Computed values

r²SCAN gives monoclinic InGaAlP3 (Cc) a lattice parameter a of 6.865 Å, a unit-cell edge length b of 11.90 Å and a unit-cell parameter c of 6.861 Å.
r²SCAN predicts that tetragonal Zr2PdNi3In2 (P-4m2) has a lattice parameter a of 4.479 Å and a unit-cell parameter c of 6.401 Å.
r²SCAN gives tetragonal Pt2PdCu3 (P4/mmm) a lattice parameter a of 2.761 Å, a unit-cell parameter c of 10.59 Å, a volumetric mass density of 14.14 g cm⁻³, a mean nearest-neighbour distance of 2.629 Å and an average distance from Pt to its 12 nearest neighbors of 2.676 Å.
GGA-PBEsol predicts that HoVO4 (I41/amd) has a lattice parameter a of 7.102 Å and a unit-cell parameter c of 6.216 Å. In experiments on it, a = 7.06, c = 6.25 Å (diffraction).
r²SCAN gives orthorhombic Fr2CdSe2 (Ibam) a lattice parameter a of 7.742 Å, a unit-cell edge length b of 14.87 Å and a unit-cell parameter c of 7.074 Å.
GGA-PBEsol gives the Zr_Hf defect (next to 3 Al, 12 Mn and 1 Nb) in trigonal Hf2NbMn8Al (P3m1) (1 out of 6) a lattice parameter a of 4.760 Å, a unit-cell parameter c of 7.876 Å, a mean dopant-site bond length (CN = 16) of 2.833 Å and a volume change per atom of 0.170 %.
r²SCAN predicts that monoclinic Ba5Sr2Ca5 (C2/m) has a lattice parameter a of 14.20 Å, a unit-cell edge length b of 6.737 Å and a unit-cell parameter c of 14.14 Å.
GGA-PBEsol gives tetragonal CsGdTe4 (P4/nbm) a lattice parameter a of 6.770 Å and a unit-cell parameter c of 9.444 Å.
r²SCAN gives the Mn_Ir defect (next to 8 Ir and 4 Rh) in tetragonal VIr6Rh (P4/mmm) (1 out of 24) a lattice parameter a of 3.823 Å, a unit-cell parameter c of 7.628 Å, a mean dopant-site bond length (CN = 12) of 2.719 Å and a volume change per atom of -0.089 %.
r²SCAN gives rhombohedral Sc4CoPd2Zn (R-3m) a lattice parameter a of 4.603 Å, a unit-cell parameter c of 22.66 Å, a volumetric mass density of 6.196 g cm⁻³, a mean nearest-neighbour distance of 2.748 Å and a closest atom–atom distance of 2.712 Å.
r²SCAN predicts that Ge substituting for Sb (site 4 of 7) in InGa5AlSb7 (Cm) (1 in 21) has a lattice parameter a of 7.549 Å, a unit-cell edge length b of 4.359 Å, a unit-cell parameter c of 25.14 Å, a mean dopant-site bond length (CN = 4) of 2.512 Å and a volume change per atom of -1.220 %.
r²SCAN predicts that Fr2Ni3Te4 (Fmmm) has a lattice parameter a of 6.701 Å, a unit-cell edge length b of 11.51 Å, a unit-cell parameter c of 15.44 Å, a volumetric mass density of 6.315 g cm⁻³, a mean nearest-neighbour distance of 2.819 Å and a closest atom–atom distance of 2.509 Å.
r²SCAN predicts that tetragonal Li2ClBr (P-4m2) has a lattice parameter a of 3.996 Å and a unit-cell parameter c of 5.616 Å.
r²SCAN gives orthorhombic MgCdSSe (Pmc2_1) a lattice parameter a of 4.199 Å, a unit-cell edge length b of 7.227 Å and a unit-cell parameter c of 6.776 Å.
r²SCAN gives orthorhombic CuIrGeS4 (Imma) a lattice parameter a of 6.985 Å, a unit-cell edge length b of 7.116 Å and a unit-cell parameter c of 9.800 Å.
r²SCAN predicts that tetragonal Fe15GaGe4 (P4/mmm) has a lattice parameter a of 3.658 Å and a unit-cell parameter c of 18.29 Å.
r²SCAN predicts that the Ca_Sr defect (15-fold site) in triclinic Sr3PtSn3 (P-1) (1 out of 12) has a lattice parameter a of 4.817 Å, a unit-cell edge length b of 6.358 Å, a unit-cell parameter c of 15.04 Å, a mean dopant-site bond length (CN = 15) of 3.607 Å and a volume change per atom of -1.017 %.
r²SCAN gives the Te_S defect in cubic Pd3Sn2S2 (I2_13) (1 out of 8) a lattice parameter a of 8.306 Å, a mean dopant-site bond length (CN = 3) of 2.584 Å and a volume change per atom of 3.023 %.
r2SCAN+D3(BJ) gives trigonal ZrSn2S6 (P-31m) a lattice parameter a of 6.368 Å and a unit-cell parameter c of 5.975 Å.
GGA-PBEsol gives orthorhombic CsGdMnSe3 (Cmcm) (remark: not the ground state) a lattice parameter a of 4.187 Å, a unit-cell edge length b of 15.73 Å and a unit-cell parameter c of 10.99 Å. Experimentally, CsGdMnSe3 (Cmcm) has a = 4.236, b = 15.761, c = 11.138 Å (single crystal, 153 K, single-crystal X-ray diffraction, on the paper's own axes).
r²SCAN gives the Hf_Ti defect in A15 Ti3Ir (1 out of 24) a lattice parameter a of 5.013 Å, a mean dopant-site bond length (CN = 14) of 2.951 Å and a volume change per atom of 1.033 %.
GGA-PBEsol predicts that a (100)-oriented film of Au3Sn4 (thickness t ≈ 8 Å (ordered-cell indices)) has a lattice parameter a of 4.529 Å, a unit-cell edge length b of 9.654 Å, a mean nearest-neighbour distance of 2.758 Å and a height difference Δz between the highest and lowest atoms of 6.703 Å.
r²SCAN predicts that the Ca_Y defect in cubic SrY2O4 (Fd-3m) (1 out of 8) has a lattice parameter a of 9.793 Å, a mean dopant-site bond length (CN = 6) of 2.373 Å and a volume change per atom of 0.420 %.
r²SCAN gives the In_Zn defect (next to 8 Hf, 1 Pt and 5 Zn) in tetragonal Hf5PtZn4 (P4/mmm) (1 out of 16) a lattice parameter a of 3.351 Å, a unit-cell parameter c of 16.01 Å, a mean dopant-site bond length (CN = 14) of 3.100 Å and a volume change per atom of 1.117 %.
r²SCAN gives the N_As defect (site 3 of 4) in orthorhombic Ga6Al2As7Sb (Pmm2) (1 out of 14) a lattice parameter a of 7.990 Å, a unit-cell edge length b of 7.995 Å, a unit-cell parameter c of 5.644 Å, a mean dopant-site bond length (CN = 4) of 2.045 Å and a volume change per atom of -4.095 %.
GGA-PBEsol predicts that a (311) film of IrSn2 (about 8 Å thick) has a lattice parameter a of 4.489 Å, a unit-cell edge length b of 14.89 Å, a mean nearest-neighbour distance of 2.643 Å and a height difference Δz between the highest and lowest atoms of 6.588 Å.
r²SCAN gives trigonal CaMg5As4 (P-3m1) a lattice parameter a of 4.304 Å and a unit-cell parameter c of 13.85 Å.
r²SCAN gives the P_Ge defect (site 8 of 11) in monoclinic Ge11Si5 (Cm) (1 out of 33) a lattice parameter a of 6.837 Å, a unit-cell edge length b of 3.959 Å, a unit-cell parameter c of 25.80 Å, a mean dopant-site bond length (CN = 4) of 2.371 Å and a volume change per atom of -0.459 %.
r²SCAN gives Si substituting for N (site 4 of 5) in ScAl4N5 (Cm) (1 in 15) a lattice parameter a of 10.46 Å, a unit-cell edge length b of 3.220 Å, a unit-cell parameter c of 7.979 Å, a mean dopant-site bond length (CN = 4) of 2.354 Å and a volume change per atom of 5.269 %.
GGA-PBEsol gives Ni substituting for Ga in MnGaGe (P4/nmm) (1 in 8) a lattice parameter a of 3.829 Å, a unit-cell parameter c of 5.814 Å, a mean dopant-site bond length (CN = 9) of 2.545 Å and a volume change per atom of -1.500 %.
r²SCAN gives orthorhombic Al4PAs2Sb (Amm2) a lattice parameter a of 4.067 Å, a unit-cell edge length b of 8.139 Å and a unit-cell parameter c of 11.51 Å.
r²SCAN gives Sb substituting for Sn (site 2 of 3) in SnGe (P-1) (1 in 12) a lattice parameter a of 4.360 Å, a unit-cell edge length b of 7.556 Å, a unit-cell parameter c of 11.41 Å, a mean dopant-site bond length (CN = 4) of 2.802 Å and a volume change per atom of 1.193 %.